DFT-r2SCAN gives tricalcium tungstate (space group R$\bar{3}$) (ε$_{biax}$ = -2% in the (0001) plane) a volume of 13.7 Å³ per atom. As measured, unstrained Ca3WO6 (P21/c) has a volume of 12.91 Å³/atom (diffraction). PET-OMat-S+D3(BJ) (machine-learned potential) gives Al$_3$Ga$_2$InN$_6$ (space group P3m1) (biaxially strained by -2.4% in the (10$\bar{1}$0) plane, cell otherwise fixed) an energy relative to the unstrained cell of 18.81 meV/atom and a mean in-plane stress, positive in tension of -11.39 GPa. DFT-r2SCAN gives Al$_3$Ga$_3$As$_2$Sb$_4$ (space group Cm) (biaxially strained by -2.4% in the (100) plane, cell otherwise fixed) a hole mass (harmonic mean over directions) of 0.213 m_e, an energy relative to the unstrained cell of 15.53 meV/atom and a mean in-plane stress, positive in tension of -4.004 GPa. DFT-r2SCAN predicts that Cr$_2$TiNbN$_2$ (space group P4mm) (remark: doubtful: it includes the strain energy of another functional's geometry) has an energy of formation of -1.00 eV per atom. DFT-PBE predicts that ZrSbS2 (space group Pmm2) has a density of states within about 0.2 eV of the Fermi level of 0.565 states/eV per atom and a mean Fermi velocity of 3.817 10⁵ m/s. DFT-PBE predicts that Sn$_4$Fe$_9$Ba (space group I4/mcm) has a net moment of 1.44 μB per atom. rev-vdW-DF2 gives zinc silicon nitride (space group P$\bar{6}$m2) (external pressure of 4 GPa) a change in volume of -5.211 %. PET-MAD-S 1.6 (machine-learned potential) predicts that Mg2ZnN2 (space group I4/mmm) has a volume of 11.9 Å³ per atom.